NiO (R-3m) (-1.2% biaxial strain in the (11-20) plane) was studied in rigid-ion Morse (force field), where its volume equals 9.0 Å³/atom. Experimentally, unstrained NiO (Fm-3m) has a volume of 9.08 Å³/atom (diffraction).
Within DFT-PBE, FeVO₄ (iron vanadium oxide) (F222) is found to have a volume of 11.1 Å³/atom. In the lab, FeVO4 (Cmcm) shows a volume of 11.86 Å³/atom (diffraction).
Within DFT (LDA), Sr₂HfRuO₆ (strontium hafnium ruthenium oxide) (C2/m) is found to have a DOS near EF (about ±0.2 eV) of 0.325 states/eV per atom, a degree of spin polarisation around EF of -63.54 % and a highest spin magnetic moment among all atomic sites of 0.994 Bohr magnetons.
Ga₂PAs (P3m1) was studied in GFN1-xTB (tight binding), where its bulk modulus equals 63 GPa.
Within HSE06@PBE, BaPbHfZrO6 (Pmmm) is found to have a calculated minimum direct band gap of 4.958 eV.
A freestanding sheet of InGaTe₂ (indium gallium telluride) was studied in DFT-PBEsol (remark: doubtful), where its electron affinity χ equals 4.04 eV.
zinc-blende GeC (-1% equibiaxial strain in (001)) was studied in DFT-r2SCAN, where its volume equals 11.8 Å³/atom.
Within TASK, Cd₆S₂SeTe₃ (Cm) (+2% equibiaxial strain in (001)) is found to have a calculated minimum direct band gap of 1.962 eV.
Mg2ScTa (Pmm2) (+2.4% biaxial strain in the (001) plane) was studied in DFT-r2SCAN, where its DOS near EF (about ±0.2 eV) equals 0.863 states/eV per atom.
V₅NiO₉F₃ (Cm) was studied in PBE+U, where its highest spin magnetic moment among all atomic sites equals 1.880 Bohr magnetons.
intermetallic SrZn₅ (P6/mmm) was studied in MACE-MPA-0 (machine-learned potential), where its volume equals 19.0 Å³/atom. Measurements on SrZn5 (Pnma) find a volume of 19.59 Å³/atom (diffraction).
Within PET-OMAD-S (machine-learned potential), tetragonal SrC₂ (+3% uniaxial strain parallel to [110]) is found to have a lowest optical phonon frequency at Γ (imaginary shown as negative) of 138.9 cm^-1.
Within DFT-r2SCAN, AgCaLaTeO6 (F-43m) is found to have a volumetric mass density of 6.052 g cm⁻³, a mean distance to the closest neighbouring atom of 2.139 angstrom, a cell parameter a of 8.244 angstrom and a mean bond length between the Ca site and its 12 nearest neighbours of 2.919 angstrom.
HfTiO4 (P21/m) (at 3 GPa) was studied in DFT-PBE (remark: doubtful), where its electron effective mass m* equals 2.70 m0.
YNbO₄ (yttrium niobium oxide) (P4̄m2) was studied in optB88-vdW, where its volume equals 11.7 Å³/atom. In experiments on YNbO4 (C2/c), the volume is 12.22 Å³/atom (diffraction).
K₅PS₄Cl₂ (Amm2) was studied in DFT-PBE, where its electron effective mass m* equals 0.50 m0.
Within DFT-r2SCAN, a sheet of SnSc2Se2Te2 (remark: doubtful) is found to have an electron affinity χ of 5.06 eV.
Mg2CdZn3O6 (Cm) (-2.25% uniaxial strain along [001], other dimensions held) was studied in DFT-PBEsol, where its lowest optical phonon frequency at Γ (imaginary shown as negative) equals 56.90 cm^-1.
Within GFN1-xTB (tight binding), SnGe₇ (tin germanide) (R3m) is found to have a calculated VBM–CBM gap of 0.00 eV. When SnGe7 (alloy, Fd-3m) is measured, the band gap is 0.49 eV (film, 4 K, photoluminescence peak).
Within PET-OMAD-S (machine-learned potential), Zn3MoN4 (Pmc21) is found to have a volume of 12.3 Å³/atom. Experiment gives Zn3MoN4 (Pmn21) a volume of 12.33 Å³/atom (295 K, diffraction).
Within DFT-r2SCAN, LiAg₂MnO₃ (lithium silver manganese oxide) (P4₂/mnm) is found to have a highest spin magnetic moment among all atomic sites of 3.640 Bohr magnetons.
Sn₄SSe₃ (Pm) was studied in rev-vdW-DF2, where its volume equals 26.7 Å³/atom.
Within GW (G0W0@PBE), HfZrO₄ (hafnium zirconium oxide) (P4̄m2) is found to have a calculated VBM–CBM gap of 5.82 eV.
Within PET-OMat-S (machine-learned potential), TiNbNi3Al3 (R3m) is found to have a volume of 13.8 Å³/atom.